{"compound": "Mo₂O₃ (molybdenum oxide)", "space_group": "R3̄c", "method": "r2SCANh", "formation energy [eV/atom]": -1.86}
{"compound": "TeSeO₄", "space_group": "Pmc2₁", "method": "r2SCAN+rVV10", "volume [Å³/atom]": 14.2, "observed": "TeSeO4 (P1): volume 15.14 Å³/atom (diffraction)"}
{"compound": "ScOsO₄ (scandium osmium oxide)", "space_group": "I4̄m2", "method": "HSE06", "calculated least direct gap [eV]": 2.33, "density [g/cm³]": 6.53, "energy above competing phases [meV/atom]": 65}
{"compound": "Mn₃Se₂S", "space_group": "R3̄m", "method": "r2SCAN+rVV10", "formation energy [eV/atom]": -0.98}
{"compound": "Zn₄BeO₅ (zinc beryllium oxide)", "space_group": "P2₁/c", "method": "r2SCAN", "formation energy [eV/atom]": -1.85}
{"compound": "ordered ZnSe₀.₅S₀.₅", "space_group": "P4̄2c", "method": "r2SCAN+rVV10", "formation energy [eV/atom]": -0.89}
{"compound": "BiTa₇O₁₉ (bismuth tantalum oxide)", "space_group": "P6̄c2", "method": "r2SCANh", "formation energy [eV/atom]": -2.96}
{"compound": "Cu2SnO4", "space_group": "I41/amd", "method": "r2SCAN+U", "magnetic moment [μB/atom]": 0.00}
{"compound": "Ho₂Te₅O₁₃", "space_group": "P1̄", "method": "HSE06", "remark": "4f levels left out", "calculated least direct gap [eV]": 4.27}
{"compound": "Sc6Ir16Si7", "space_group": "Fm-3m", "system": "(210) surface", "method": "r2SCAN", "surface energy [J/m2]": 2.08}
{"compound": "CaCr₂O₄ (calcium chromium oxide)", "space_group": "Pmma", "method": "r2SCAN+U", "shear modulus [GPa]": 67, "Young's modulus [GPa]": 172}
{"compound": "ordered Cs₀.₁₂₅Rb₀.₈₇₅Au", "space_group": "R3̄m", "method": "HSE06", "calculated band gap [eV]": 2.58}
{"compound": "Cr₄TcMn₅H₁₀ (chromium technetium manganese hydride)", "space_group": "P4/m", "system": "(310) facet", "method": "r2SCAN", "surface energy [J/m2]": 1.28}
{"compound": "InGeSb", "space_group": "Pnma", "method": "r2SCAN+rVV10", "shear modulus [GPa]": 27, "Young's modulus [GPa]": 68}
{"compound": "Ba-Hf-Ag compound BaHfAg₄", "space_group": "P2/m", "system": "nonmagnetic calculation", "method": "r2SCAN", "formation energy [eV/atom]": -0.16}
{"compound": "Mo₂NF₃", "space_group": "Amm2", "method": "r2SCAN+U", "volume [Å³/atom]": 13.5}
{"compound": "MoMn3As3", "space_group": "P2/m", "method": "r2SCAN+rVV10", "largest atomic moment [μB]": 3.85, "magnetisation [T]": 0.71, "size of the spin polarisation at Fermi level [%]": 15, "lead of parallel spins over the best other order [meV per magnetic atom]": -35}
{"compound": "CuTiSbS4", "space_group": "Imma", "method": "r2SCAN+rVV10", "volume [Å³/atom]": 19.7}
{"compound": "rock-salt ZrC", "method": "r2SCAN", "magnetic moment [μB/atom]": 0.00}
{"compound": "In-Al-Sn compound InAlSn", "space_group": "Pm", "method": "r2SCAN", "density [g/cm³]": 5.51, "cohesive energy [eV/atom]": 3.04, "states at Fermi level [per eV per atom]": 0.31}
{"compound": "Fe-Pd-Pt compound Fe₈Pd₉Pt₉", "space_group": "P4/m", "method": "r2SCAN", "formation energy [eV/atom]": -0.24}
{"compound": "BiAuO₂ (bismuth gold oxide)", "space_group": "C2/m", "method": "r2SCAN", "magnetic moment [μB/atom]": 0.00}
{"compound": "Ti2RuO6", "space_group": "P-31m", "method": "r2SCAN", "largest atomic moment [μB]": 1.05, "magnetisation [T]": 0.00, "lead of parallel spins over the best other order [meV per magnetic atom]": -37}
{"compound": "Ca₂FeGeO₆", "space_group": "P2₁/c", "method": "HSE06", "calculated band gap [eV]": 1.53}